orthorhombic CsCu₂IBr₂ (space group Cmcm, #63)
functional: r2SCAN
volume: 31.3 Å³/atom

trigonal Zr₂N₂S (space group P3̄m1, #164)
functional: LDA
volume: 14.0 Å³/atom
experiment: volume 14.43 Å³/atom (diffraction)

BaGd3O4N (space group Cmc21)
functional: PBE
formation energy: -2.81 eV/atom

CsTlI4 (space group Cmcm)
functional: PBE
formation energy: -0.74 eV/atom

orthorhombic CsRbCuP (space group Ama2, #40)
functional: HSE06
calculated band gap: 1.85 eV

lepidocrocite (iron(III) oxide-hydroxide) (space group Cmc2₁, #36)
functional: r²SCAN+rVV10
shear modulus: 49 GPa
Young's modulus: 127 GPa

V5Cr2C5 (space group C2/m)
functional: r2SCAN
density: 5.78 g/cm³
energy above competing phases: 67 meV/atom
cohesive energy: 6.14 eV/atom
states at Fermi level: 0.51 per eV per atom

trigonal Sr₃InGeI₅ (space group P3m1, #156)
functional: optB86b-vdW
remark: the crystal is unstable
energy to give off solid I: 1.06 eV per I atom

cubic MnPdSn (space group F4̄3m, #216)
functional: r²SCAN+rVV10
calculated band gap: 0.00 eV

triclinic Cs₃RhO₃ (space group P1̄, #2)
functional: r2SCAN
volume: 23.8 Å³/atom

tetragonal manganese bismuthide (space group P4/mmm, #123)
functional: r2SCAN
volume: 23.2 Å³/atom
experiment: MnBi (P63/mmc): volume 24.50 Å³/atom (diffraction)

hexagonal La₃ZrAs₅ (space group P6₃/mcm, #193)
functional: r2SCAN
density: 6.71 g/cm³
energy above competing phases: 65 meV/atom
cohesive energy: 5.02 eV/atom
states at Fermi level: 0.25 per eV per atom

orthorhombic AgPb₂BS₄ (space group Amm2, #38)
functional: r²SCAN+rVV10
magnetic moment: 0.00 μB/atom

cubic Dy₂RhHg (space group Fm3̄m, #225)
functional: r2SCAN
density: 11.71 g/cm³
energy above competing phases: 72 meV/atom
states at Fermi level: 0.60 per eV per atom

orthorhombic LiAgMnTe₂ (space group Fdd2, #43)
functional: r2SCAN
largest atomic moment: 4.33 μB
magnetisation: 0.00 T
lead of parallel spins over the best other order: -73 meV per magnetic atom

orthorhombic YScSi₃ (space group Pmma, #51)
functional: r2SCAN
density: 3.83 g/cm³
energy above competing phases: 67 meV/atom
cohesive energy: 5.10 eV/atom
states at Fermi level: 0.31 per eV per atom